| crystal | space group | case | functional | remark | result | experiment |
|---|---|---|---|---|---|---|
| Ir2GeSi | P21 | - | PBE+rVV10L | doubtful | density of states within about 0.2 eV of the Fermi level 0.120 states/eV per atom | - |
| rhombohedral ordered Al<sub>0.5</sub>In<sub>1.5</sub>O<sub>3</sub> | R3 | -2.4% biaxial strain in (11-20), no Poisson relaxation | PBE | - | mean distance to the nearest neighbour 1.980 Å; shortest distance from O to its first shell of neighbours 1.895 Å; longest distance from O to its first shell of neighbours 2.291 Å | - |
| trigonal Hf<sub>2</sub>Si<sub>6</sub>C<sub>5</sub>Ge<sub>3</sub> | P3m1 | - | PBE | - | volume 15 Å³ per atom | - |
| trigonal GaAl<sub>2</sub>P<sub>3</sub> | P3m1 | using the GaAl<sub>2</sub>As<sub>3</sub> cell parameters | PBE | - | mean electron mass 0.11 electron masses | - |
| TiN | - | using the ZrN cell parameters | PBE | - | mean distance to the nearest neighbour 2.292 Å; mean distance from the Ti site to its 6 nearest neighbours 2.292 Å | - |
| α-PbO2-type SnO2 | Pbcn | -2.25% uniaxial strain along [100] | HSE03 | - | calculated band gap 2.9 eV | SnO2 (Pbcn): band gap 3.74 eV (film, optical transmission) |
| rhombohedral ordered Mg<sub>0.5</sub>Zn<sub>0.5</sub>Se | R3m | - | PBEsol+D3(BJ) | - | mean electron mass 0.12 electron masses | - |
| orthorhombic CdZnSnO<sub>4</sub> | Imma | - | PBE | - | calculated smallest direct gap 0.271 eV | - |
| trigonal Al<sub>2</sub>S<sub>2</sub>Se | P-3m1 | - | PBE+D3(BJ) | - | density 2.971 g/cm³; mean distance to the nearest neighbour 2.271 Å; lattice constant a 3.649 Å; lattice constant c 9.551 Å; mean distance from the Al site to its 4 nearest neighbours 2.302 Å | - |
| monoclinic SnGe<sub>2</sub>S<sub>3</sub> | Cm | - | GLLB-SC | - | calculated band gap 0.5 eV | - |
| antifluorite Mg<sub>2</sub>Pb | - | - | PET-OMAD-S (machine-learned potential) | - | volume 27 Å³ per atom | volume 26.62 Å³/atom (diffraction) |
| orthorhombic Tl<sub>2</sub>PbSnICl<sub>5</sub> | Pmmm | - | HSE06 | - | calculated band gap 1.7 eV | - |